Computed values

Crystal & Space group & Case & Method & Remark & Result & observed \\
\hline
Ga6NSb5 & Cm & - & PBEsol & - & D(E) averaged from about 0.4 eV below to about 0.4 eV above EF 0.188 states/eV per atom & - \\
Ge2Si9C & P3m1 & - & PBE & - & D(E) averaged from about 0.4 eV below to about 0.4 eV above EF 0.076 states/eV per atom & - \\
Pt3Ni3GeSi5 & Pm & - & vdW-DF-cx & doubtful & D(E) averaged from about 0.4 eV below to about 0.4 eV above EF 0.264 states/eV per atom & - \\
ZrNbCN & P4mm & - & PBE & - & D(E) averaged from about 0.4 eV below to about 0.4 eV above EF 0.382 states/eV per atom & - \\
CoAuIn2 & Cmmm & +1% biaxial strain in the (100) plane & PBE & doubtful: the average over energy may be far from the value at the Fermi level itself, and can even change the other way & D(E) averaged from about 0.4 eV below to about 0.4 eV above EF 0.664 states/eV per atom; near-EF spin polarization -42.48 % & - \\
Zr2SbSi3 & C2/m & - & WC & - & D(E) averaged from about 0.4 eV below to about 0.4 eV above EF 0.433 states/eV per atom & - \\
NiWO4 & Cmmm & spins ferromagnetic & rev-vdW-DF2 & - & D(E) averaged from about 0.4 eV below to about 0.4 eV above EF 0.313 states/eV per atom; near-EF spin polarization 5.42 %; largest on-site spin moment 1.176 Bohr magnetons & NiWO4 (P2/c): ordered moment 2.25 μB (single crystal, for Ni, single-crystal neutron diffraction) \\
WMo2N3 & P-3m1 & +2% uniaxial strain along [0001] & r²SCAN+rVV10 & - & D(E) averaged from about 0.4 eV below to about 0.4 eV above EF 0.475 states/eV per atom & - \\
AlP2N3 & C2/m & - & r²SCAN & - & D(E) averaged from about 0.4 eV below to about 0.4 eV above EF 0.139 states/eV per atom & - \\
Nb2Mo2S5Se3 & P3m1 & +2.4% biaxial strain in the (0001) plane, other dimensions held & GFN1-xTB (tight binding) & - & D(E) averaged from about 0.4 eV below to about 0.4 eV above EF 0.558 states/eV per atom & - \\
Ru3IrO8 & Cmmm & +2% biaxial strain in the (010) plane, other dimensions held & LAK & - & D(E) averaged from about 0.4 eV below to about 0.4 eV above EF 0.506 states/eV per atom; ΔE vs. the undeformed cell 17.48 meV per atom; mean in-plane normal stress in the tension-positive convention 12.78 GPa & - \\
Mo3Ru3Al5 & Cm & - & SCAN & - & D(E) averaged from about 0.4 eV below to about 0.4 eV above EF 0.664 states/eV per atom & - \\
SnW3O8 & R-3 & on the lattice of Zr3SnO8 & TPSS & - & D(E) averaged from about 0.4 eV below to about 0.4 eV above EF 0.391 states/eV per atom & - \\
Na2V3S6Te & P-62m & - & LDA & doubtful: the average over energy may be far from the value at the Fermi level itself, and can even change the other way & D(E) averaged from about 0.4 eV below to about 0.4 eV above EF 0.392 states/eV per atom & - \\
W5Ge3 & I4/mcm & - & PBE & doubtful: the average over energy may be far from the value at the Fermi level itself, and can even change the other way & D(E) averaged from about 0.4 eV below to about 0.4 eV above EF 0.621 states/eV per atom & - \\
pentlandite Co9S8 & - & - & LDA & - & D(E) averaged from about 0.4 eV below to about 0.4 eV above EF 0.378 states/eV per atom & - \\
HfTaN2 & Amm2 & +3% uniaxial strain along [001] & PBEsol & - & D(E) averaged from about 0.4 eV below to about 0.4 eV above EF 0.318 states/eV per atom; ΔE vs. the undeformed cell 14.40 meV per atom; σ_uniaxial (tensile > 0) 14.07 GPa & - \\
σ-Ta2Al & P4_2/mnm & - & PBE & - & D(E) averaged from about 0.4 eV below to about 0.4 eV above EF 0.633 states/eV per atom & - \\
TaNb2WCo8 & R3m & spins alternating (11-20) planes & PBE & - & D(E) averaged from about 0.4 eV below to about 0.4 eV above EF 1.582 states/eV per atom; largest on-site spin moment 0.000 Bohr magnetons; energy relative to the ferromagnetically initialized state 1.58 meV per Co atom & - \\
W5MoN6 & P-6m2 & at 10 GPa & LDA & - & D(E) averaged from about 0.4 eV below to about 0.4 eV above EF 0.479 states/eV per atom & - \\
WMo2ReS8 & P3m1 & - & r²SCAN & - & D(E) averaged from about 0.4 eV below to about 0.4 eV above EF 0.209 states/eV per atom; near-EF spin polarization 41.95 %; largest on-site spin moment 0.681 Bohr magnetons & - \\
Be12Zr & I4/mmm & - & TPSS & - & D(E) averaged from about 0.4 eV below to about 0.4 eV above EF 0.188 states/eV per atom & - \\
Ba2FeNbO6 & P4/mmm & P4/mmm order with 33% unlike pairs & RPBE & not the ground state & D(E) averaged from about 0.4 eV below to about 0.4 eV above EF 0.172 states/eV per atom; near-EF spin polarization -46.16 %; largest on-site spin moment 3.761 Bohr magnetons & - \\
Co5Pd3Si2Ge2 & Pmm2 & - & PBE & - & D(E) averaged from about 0.4 eV below to about 0.4 eV above EF 0.792 states/eV per atom; near-EF spin polarization -18.65 %; largest on-site spin moment 0.666 Bohr magnetons & - \\